Calculated properties

formula; space group; system; theory; remark; result; measured
Sn6CuAu3Ni2; P-31c; under 12 GPa; GGA-PBEsol; -; DOS within ~0.4 eV of EF 0.344 states/eV per atom; -
MnC2N2S2; C2/m; magnetic configuration: parallel; r2SCAN+D3(BJ); -; largest atomic spin magnetic moment 4.433 μ_B; MnC2N2S2 (C2/m): ordered moment 4.02 μB (for Mn, at 1.5 K, by neutron diffraction, on a powder)
Ag6Au2Fe; C2/m; -; optPBE-vdW; -; net magnetization 0.33 μB per atom; -
Al2CdO4; Imma; -; PET-OMat-S (machine-learned potential); -; lowest zone-centre optic mode frequency (negative when imaginary) 78.34 1/cm; -
CCl3F3Si; C2/m; -; DD-r2SCANH; -; calculated band-gap energy 10.52 eV; -
HfGaAlMgO6; R3; -; GGA-PBEsol; -; formation energy per atom -2.88 eV/atom; -
alpha-cristobalite GeO2; P4_12_12; uniaxial [110] strain of -2.4%, laterally clamped; GW (G0W0@PBEsol); -; calculated Eg (direct) 5.982 eV; unstrained GeO2 (rutile, P42/mnm): optical gap 5.35 eV (direct-allowed transition)
Mn2BaNP; Cmcm; under 7.5 GPa; PBEsol+DMFT; not the ground state; "long-time d-shell moment in the paramagnet (maximum over sites) 1.635 μ_B; max. d-shell μ_inst 2.535 μ_B; mass enhancement m*/m 3.506"; -
MgLiAsO4; I-4; -; RPA@r2SCAN; doubtful: it includes the strain energy of another functional's geometry; formation energy per atom -2.20 eV/atom; -
Li7Pt; Fm-3m; +3% equibiaxial strain in (001); DFT-LDA; doubtful: the k-mesh, or the interpolation on it, may be too coarse; DOS within ~0.2 eV of EF 0.356 states/eV per atom; -
Sn3Fe13; Pm-3m; -; OFR2; -; net magnetization 1.86 μB per atom; -
InB6N4As3; Imm2; -; r²SCAN; -; "unit cell dimension a 3.044 Å; lattice parameter b 3.050 Å; c 31.04 Å; crystallographic density Dx 5.306 g/cc; average nearest-neighbour interatomic distance 1.826 Å; smallest first-neighbour distance of indium 2.131 Å"; -
Cu3V; Pm-3m; -; MACE-MPA-0 (machine-learned potential); -; lowest zone-centre optic mode frequency (negative when imaginary) 137.3 1/cm; -
PdNi11Ta2Ca2; I4/mmm; -; GGA-PBEsol; -; formation energy per atom -0.15 eV/atom; -
Y2HgAl; P4/mmm; -; GGA-PBEsol; -; "crystallographic density Dx 7.091 g/cc; average nearest-neighbour interatomic distance 3.125 Å; unit cell dimension a 3.573 Å; c 7.437 Å; average nearest-neighbor distance at the 8-coordinate Hg site 3.161 Å"; -
ZnCo3Mn5Nb3; P3m1; -0.75% [0001] uniaxial strain; r²SCAN; doubtful; "DOS within ~0.4 eV of EF 0.975 states/eV per atom; spin polarization near the Fermi level -12.05 %; largest atomic spin magnetic moment 2.402 μ_B"; -
In5PAs4; I4/mmm; -; PET-OMat-S (machine-learned potential); -; formation energy per atom -0.02 eV/atom; -
In4BPSb4; R3m; -; r²SCAN; -; DOS within ~0.2 eV of EF 0.116 states/eV per atom; -
KHSe; Cc; -; PET-OMAD-S (machine-learned potential); -; atomic volume 33.5 A^3/atom; -
RuNiCu3Al5; P4mm; -; GGA-PBEsol; -; B0 154 GPa; -
BiNdTe; P4/nmm; -; r²SCAN; -; atomic volume 31.6 A^3/atom; -
GaAlCo2Ta8; P422; -2% equibiaxial strain in (001); HSE; -; "DOS within ~0.4 eV of EF 0.557 states/eV per atom; strain energy Es 19.13 meV per atom; mean biaxial stress (tension positive) -9.575 GPa"; -
In2TeO6; Cmce; -; GGA-PBEsol; -; "crystallographic density Dx 6.870 g/cc; average nearest-neighbour interatomic distance 2.003 Å; unit cell dimension a 5.411 Å; lattice parameter b 15.68 Å; c 5.166 Å; average nearest-neighbor distance at the 5-coordinate In site 2.141 Å"; -
ZnGaSnBi3; Imm2; -; GGA-PBEsol; -; formation energy per atom 0.11 eV/atom; -
Ni2IrPdGe2; P-6m2; -; GGA-PBEsol; -; DOS within ~0.2 eV of EF 0.616 states/eV per atom; -
RuCr3; Cmcm; -; GGA-PBEsol; doubtful; "unit cell dimension a 5.857 Å; lattice parameter b 8.147 Å; c 3.988 Å; crystallographic density Dx 8.973 g/cc; average nearest-neighbour interatomic distance 2.434 Å"; -
Bi2LiK2Rb3; R-3m; -; AM05; doubtful: it includes the strain energy of another functional's geometry; formation energy per atom -0.35 eV/atom; -
Ga3Ni4Cd; R-3m; -; MACE-MPA-0 (machine-learned potential); -; "elastic constant C44 29.54 GPa; isotropic Poisson ratio (VRH) 0.395; longitudinal sound speed in the polycrystalline material 4.397 km/s; polycrystalline shear wave velocity 1.829 km/s; elastic-constant Debye temperature TD 260.6 K"; -
RuRhNiCo; Cmm2; -; HSE; doubtful: the cell isn't fully relaxed; net magnetization 1.51 μB per atom; -
NbRu5CoAl5; I-4m2; at 9 GPa; r2SCAN+rVV10; -; DOS within ~0.4 eV of EF 0.498 states/eV per atom; -
hexagonal BaF2; -; under 16 GPa; r2SCAN+D3(BJ); -; "hole eff. mass (directional harmonic avg.) 1.939 m_0; median of the energy distribution of optical transitions 14.30 eV"; -
B1 CdS; -; -3% equibiaxial strain in (110); GGA-PBEsol; -; atomic volume 19.1 A^3/atom; unstrained CdS (F-43m): volume 24.81 Å³/atom (diffraction)